Computed values

PBEsol gives YLuO<sub>3</sub> (P3m1) a ΔE<sub>f</sub> of -3.61 eV/atom.
PET-OMat-S (machine-learned potential) gives ordered W<sub>0.5</sub>Mo<sub>0.5</sub>N (Pmm2) a ΔE<sub>f</sub> of -0.31 eV/atom.
LDA gives YScAlN3 (P3m1) a ΔE<sub>f</sub> of -1.88 eV/atom.
r²SCAN gives VZrC (R3m) a ΔE<sub>f</sub> of -0.53 eV/atom.
PBEsol gives TaVC<sub>2</sub> (P-6m2) a ΔE<sub>f</sub> of -0.37 eV/atom.
LDA gives A15 trimolybdenum silicide a ΔE<sub>f</sub> of -0.37 eV/atom. When Mo3Si (Pm-3n) is measured, the formation enthalpy is -125.2 kJ/mol (298 K, combustion calorimetry).
MACE-MPA-0 (machine-learned potential) predicts that VNbCS (R3m) has a ΔE<sub>f</sub> of -0.70 eV/atom.
r²SCAN gives Ag<sub>2</sub>AuSb (P3m1) a ΔE<sub>f</sub> of 0.17 eV/atom.
PET-OMat-S (machine-learned potential) gives TiTa<sub>3</sub>C<sub>4</sub> (P4/mmm) a ΔE<sub>f</sub> of -0.74 eV/atom.
rev-vdW-DF2 predicts that SrNaSb (P-62m) has a ΔE<sub>f</sub> of -0.87 eV/atom.
PBEsol predicts that TaTiC (R3m) has a ΔE<sub>f</sub> of -0.63 eV/atom.
r²SCAN predicts that L12 Pt3Zn (Pm-3m) has a ΔE<sub>f</sub> of -0.36 eV/atom.
PBEsol predicts that NbTiHfN<sub>3</sub> (I4mm) has a ΔE<sub>f</sub> of -1.65 eV/atom.
LDA gives ScInN2 (P4/mmm) a ΔE<sub>f</sub> of -1.14 eV/atom.
PET-OMAD-S (machine-learned potential) predicts that La4As3P (Pm-3m) has a ΔE<sub>f</sub> of -1.39 eV/atom.
PET-OMAD-S (machine-learned potential) gives 4H-zinc sulfide (P6<sub>3</sub>mc) (started as P63mc) a ΔE<sub>f</sub> of -0.83 eV/atom. Experiment gives ZnS (sphalerite, F-43m) a formation enthalpy of -202.9 kJ/mol (298 K).
r²SCAN predicts that palladium silicide (Fm-3m) (remark: doubtful: it includes the strain energy of another functional's geometry) has a ΔE<sub>f</sub> of -0.62 eV/atom. As measured, Pd2Si (P-62m) has a formation enthalpy of -240 kJ/mol (298 K).
r2SCAN+rVV10 gives SnAuPd (I4/mmm) (remark: doubtful: it includes the strain energy of another functional's geometry) a ΔE<sub>f</sub> of -0.32 eV/atom.
revPBE predicts that AgCuSn (F-43m) has a ΔE<sub>f</sub> of 0.13 eV/atom.
PBEsol predicts that LiLaSi<sub>3</sub> (I4mm) has a ΔE<sub>f</sub> of -0.40 eV/atom.
PBE gives CuAgRuTi (I-4m2) a ΔE<sub>f</sub> of -0.10 eV/atom.
WC gives CaAs<sub>2</sub>O<sub>6</sub> (P-31m) (remark: doubtful: it includes the strain energy of another functional's geometry) a ΔE<sub>f</sub> of -1.81 eV/atom.
r²SCAN predicts that Al<sub>2</sub>NiRu (Fm-3m) has a ΔE<sub>f</sub> of -0.74 eV/atom.
vdW-DF predicts that ordered LiI<sub>0.75</sub>Br<sub>0.25</sub> (Pm-3m) (remark: doubtful: it includes the strain energy of another functional's geometry) has a ΔE<sub>f</sub> of -1.55 eV/atom.